compound	symmetry	case	theory	remark	result	measured
GaAl2PAs2(11-20)	P3m1, No. 156	7.9-Å-thick slab	PET-OMat-S (machine-learned potential)	-	surface energy per unit area 0.69 J m-2	-
ordered Hf0.5Ti0.5Sb0.5P0.5	P63mc, No. 186	phosphorus-site arsenic (As(P)), on 1 of 8 sublattice sites	PBEsol	doubtful: it includes the strain energy of another functional's geometry	substitution energy E_sub 0.78 eV	-
GeSb2Te4	R-3m	-	PBEsol	-	formation enthalpy -0.01 eV/atom	formation enthalpy -79.14 kJ/mol (layered tetradymite-like, 298 K, silver-saturated, extrapolated from 455-505 K, EMF of galvanic cells)
Fe2AlB2 MAB phase	-	-	r2SCAN	-	DOS near EF (about ±0.2 eV) 0.172 states/eV per atom; electron spin polarization in an energy window around EF 37.73 %; maximum spin magnetic moment on a single atom 1.574 μ_B	ordered moment 1.22 μB (for Fe, 5 K, SQUID saturation magnetization per Fe atom)
rhodium(IV) oxide	P42/mnm, No. 136	oxygen-site nitrogen (N(O)), on 1 of 16 sublattice sites	PBEsol	-	DOS near EF (about ±0.4 eV) 0.553 states/eV per atom	-
cubic perovskite caesium calcium fluoride	-	neutral cesium vacancy (V(Cs)), 35-atom supercell	PBEsol	-	avg. 1NN radial relaxation around the defect (+ outward, − inward) 0.128 Å; max. displacement of host atoms 0.143 Å	-
ordered Si0.5Sn0.5	Cm, No. 8	neutral interstitial oxygen atom (O(i)), in the silicon-rich limit, using a cell of 30 atoms	AM05	doubtful: it includes the strain energy of another functional's geometry	defect formation enthalpy ΔHf -3.48 eV	-
Al3InO6	Cm	-	PBE	-	me* 0.34 m0	-
NbMoCN(11-20)	P63mc, No. 186	7.3-Å-thick slab	PBE	-	surface energy per unit area 2.89 J m-2	-
molybdenum cobalt platinum silicide (Mo2CoPtSi8)	P2/m, No. 10	-	LDA	-	DOS near EF (about ±0.4 eV) 0.341 states/eV per atom	-
AuAg9In2	P4/mmm	Cd substituting for In, 1 in 4	r2SCAN	-	lattice parameter a 4.155 Å; unit-cell edge length c 12.48 Å; average bond length at the dopant site (12 nearest neighbors) 2.948 Å; volumetric strain based on volume per atom -0.430 %	-
molybdenum rhenium sulfide (MoReS4)	Pm, No. 6	2D slab, 3-layer	WC	-	work function Φ 4.56 eV	-
nickel disilicide(11-20)	P-3m1, No. 164	4.3-Å-thick slab	PBE	doubtful	DOS near EF (about ±0.2 eV) 0.393 states/eV per atom	-
Heusler MnNi2In	-	-	r2SCAN	-	DOS near EF (about ±0.4 eV) 0.560 states/eV per atom; electron spin polarization in an energy window around EF -43.36 %; maximum spin magnetic moment on a single atom 3.928 μ_B	ordered moment 3.7 μB (for Mn, 15 K, XMCD)
ordered Cd0.6Hg0.2Zn0.2Te	Cm, No. 8	-	PBEsol	-	lattice parameter a 15.01 Å; b lattice parameter 4.528 Å; unit-cell edge length c 11.10 Å; crystal density 6.272 g/cm^3; mean nearest-neighbour (NN) spacing 2.738 Å; conventional-cell β 119.4 °	-
B19 WIr(100)	-	11.1-Å-thick slab	r2SCAN	-	surface energy per unit area 2.83 J m-2	-
scandium indium sulfide (ScInS3)	Cm, No. 8	(010) surface, 7.6-Å-thick slab	HSE06	-	ionization energy 7.05 eV	-
moganite (SiO2)	C2/c	(001) surface, 10.3 Å film	WC	-	calculated smallest valence-to-conduction band gap at the same k-point 1.907 eV	bulk SiO2 (P42/mnm): optical gap 8.75 eV (single crystal, 290 K, optical absorption threshold)
2H-carborundum(10-10)	P63mc, No. 186	slab thickness 5.4 Å, H-passivated	PBE	-	slab thickness between the outermost non-H nuclei 3.522 Å; minimum interatomic distance excluding H atoms 1.881 Å	-
CoNiSi4	R-3m	Ge substituting for Si (4-fold site), 6.25% Ge	PBEsol	-	DOS near EF (about ±0.4 eV) 0.207 states/eV per atom	-
tetragonal GeS2	I-42d	(110) surface, 11.8 Å film	PBEsol+D3(BJ)	-	ionization energy 6.63 eV	-
BaZn2Sn2	-	(100) film, about 7 Å thick, with Rb for the outermost Ba	PBEsol	-	mean nearest-neighbour (NN) spacing 2.877 Å; vertical distance between the top and bottom atoms 5.490 Å; minimum distance d_min from a substitution site to any atom in the rest of the slab 3.753 Å	-
intermetallic Fe2Mn(0001)	P-3m1, No. 164	17.9-Å-thick slab	PBEsol	not the ground state; doubtful	DOS near EF (about ±0.2 eV) 1.389 states/eV per atom; electron spin polarization in an energy window around EF -8.97 %; maximum spin magnetic moment on a single atom 0.980 μ_B	-
β-lutetium disilicate	-	neutral silicon vacancy (V(Si)), 33-atom supercell	PBE	-	calculated maximum bandgap in the neighbourhood of the Fermi energy 3.852 eV; calculated E_LUMO − E_HOMO 0.338 eV	undoped Lu2Si2O7 (C2/m): optical gap 7.15 eV (10 K, exciton peak in synchrotron VUV luminescence excitation)